DFT results

Formula & Space group & System & Theory & Remark & Result & expt. \\
\hline
zinc-blende GeSi & F-43m & - & HSE & - & theoretical band gap 1.10 eV & Si0.5Ge0.5 (alloy, amorphous): optical gap = 1.45 eV (film, hydrogenated a-Si,Ge:H, about 50 at.% Ge, glow discharge, Tauc plot) \\
Pb2GeTeSe2 & P3m1 & - & HSE & - & theoretical band gap 0.89 eV & - \\
Zn$_{4}$BeS$_{5}$ & I$\bar{4}$m2 & - & the RPA on the bulk modulus (on r2SCAN's orbitals) & - & bulk modulus by the RPA 83.9 GPa & - \\
Y2HgO4 & C2/m & - & r²SCAN & - & magnetic moment 0.00 μB per atom & - \\
CsAsTeO$_{6}$ & Imma & - & HSE & - & theoretical band gap 1.88 eV & - \\
MnIr$_{2}$Ga$_{4}$(0001) surface & R$\bar{3}$m & - & r²SCAN & - & work function 4.39 eV & - \\
NaMnIO$_{6}$ & P312 & - & r2SCAN+U & - & formation energy -1.23 eV per atom & - \\
BaGaGe & P6$_{3}$/mmc & - & r²SCAN & - & shear modulus 37 GPa; Young's modulus 87 GPa & - \\
CaAl2O4 & P21/m & (010) surface & r2SCAN+rVV10 & - & surface energy 1.29 J/m² & - \\
Fe4Co8Ga3Ge & R-3m & - & r²SCAN & - & magnetic moment 1.33 μB per atom & - \\
Nb$_{6}$V$_{3}$Ni$_{3}$C$_{2}$ & Imm2 & - & r²SCAN & - & formation energy -0.38 eV per atom & - \\
Ho2CTe & P63/mmc & (10-10) surface & r2SCAN+rVV10 & - & surface energy 1.00 J/m² & - \\
Rb2KAlO3 & Cmme & (101) surface & r²SCAN & - & surface energy 0.50 J/m² & - \\
LiNb$_{2}$O$_{5}$ & Cmcm & - & r²SCAN & - & shear modulus 50 GPa; Young's modulus 134 GPa & - \\
Mo$_{9}$O$_{26}$ & P2/c & - & r2SCAN+U & - & shear modulus 50 GPa; Young's modulus 128 GPa & - \\
MnAl2Te4 & I-42m & - & derived from the RPA on the spins' coupling (on r2SCAN+U's orbitals) & too small to rank the orders & lead of the best antiparallel order over parallel spins by the RPA 2 meV per magnetic atom & - \\
KFeTi$_{3}$O$_{8}$ & Cm & - & r2SCAN+U & - & theoretical least direct gap 2.74 eV & - \\
Tm$_{2}$NiSn$_{6}$(131) surface & Cmmm & treated as non-magnetic & r2SCAN+rVV10 & - & surface energy 1.10 J/m² & - \\
Fe7SnN2 & P4/mmm & - & r²SCAN & - & largest atomic moment 3.13 μB; magnetisation 1.81 T; size of the spin polarisation at Fermi level 71 % & - \\
Sr$_{2}$NiRh & R3m & - & r²SCAN & the magnetic order is undecided & largest atomic moment 0.18 μB; magnetisation 0.00 T; size of the spin polarisation at Fermi level 0.00 %; lead of parallel spins over the best other order 0.0 meV per magnetic atom & - \\
CaAl$_{2}$O(BO$_{3}$)$_{2}$ & R$\bar{3}$c & - & r2SCANh & - & theoretical least direct gap 6.35 eV; density 2.43 g/cm³; energy above competing phases 22 meV/atom & - \\
Os$_{2}$Al$_{3}$ & I4/mmm & - & r²SCAN & - & magnetic moment 0.00 μB per atom & - \\
Sc4AsS3 & I4/mmm & - & r²SCAN & - & volume 18.5 Å³ per atom & - \\
half-Heusler LiInSn & - & - & r²SCAN & - & bulk modulus 40 GPa & - \\
karrooite (MgTi$_{2}$O$_{5}$) & Cmcm & - & r2SCAN, quasi-harmonic to first order & - & mean linear thermal expansion at 300 K by r2SCAN 7.2 10⁻⁶/K; mean linear thermal expansion from 300 to 1000 K by r2SCAN 8.8 10⁻⁶/K; mean Grüneisen parameter at 300 K by r2SCAN 1.38; thermal pressure coefficient at 300 K by r2SCAN 3.68 MPa/K & linear thermal expansion coefficient = 10.2 10⁻⁶/K (pseudobrookite, 298 to 873 K, in situ neutron powder diffraction) \\
SbSeBr & Pnma & - & diffusion Monte Carlo on cohesion (with LDA's fixed nodes, against r2SCAN+rVV10) & - & correction by diffusion Monte Carlo to the cohesive energy -0.14 eV per atom & - \\
Fe$_{2}$TiGa(210) surface & Fm$\bar{3}$m & - & r²SCAN & perhaps lowered by a distortion & surface energy 1.86 J/m² & - \\
RbLiCd$_{3}$S$_{4}$(001) surface & Cm & - & r²SCAN & - & surface energy 0.31 J/m² & - \\
Cs3LiPb4 & Cmcm & - & r²SCAN & - & magnetic moment 0.00 μB per atom & - \\
Mg$_{3}$In(30$\bar{3}$1) surface & P6$_{3}$/mmc & - & DFT-LDA & - & work function 3.96 eV & - \\
Te$_{2}$O$_{5}$ & P2$_{1}$ & - & diffusion Monte Carlo on cohesion (with LDA's fixed nodes) & - & cohesive energy by diffusion Monte Carlo 3.35 eV per atom & - \\
Li$_{3}$RhAl$_{4}$ & Im$\bar{3}$m & - & r²SCAN & - & bulk modulus 90 GPa & - \\